Calculated properties

formula, space group, case, lab value, functional, cell volume per atom [Å³ per atom]
Ti5Nb5Ge6, Amm2, +2.4% uniaxial strain along [100], -, PBEsol, 16.7
monoclinic CuP2 (copper diphosphide), "P2_1/c, #14", -, volume 16.14 Å³/atom (diffraction), SevenNet-l3i5+D3(BJ) (machine-learned potential), 15.3
orthorhombic Si5C7, "Amm2, #38", under 1 GPa, -, r2SCAN+rVV10, 12.9
beta-BaCu2S2, -, -, BaCu2S2 (Pnma): volume 19.67 Å³/atom (diffraction), AM05, 18.4
orthorhombic V3Ga (vanadium-gallium), "Cmmm, #65", -, -, PBEsol, 13.4
monoclinic BeZnSTe, "Cm, #8", -, -, MACE-MPA-0 (machine-learned potential), 21.1
trigonal Sn3C3Si2, "P3m1, #156", -, -, PBE, 16.6
cubic FeCoTi4O8, "F-43m, #216", -, -, PBEsol, 10.4
orthorhombic YAl3N4, "Pmmm, #47", -, -, PET-OMat-S (machine-learned potential), 10.2
Ga4Al2N3As3, P3m1, -2% biaxial strain in the (0001) plane, -, PBEsol, 15.9
monoclinic WMo2N3, "Cm, #8", -, -, r2SCAN, 10.0
hexagonal ThNi2, "P6/mmm, #191", -, volume 17.50 Å³/atom (diffraction), PBEsol, 17.6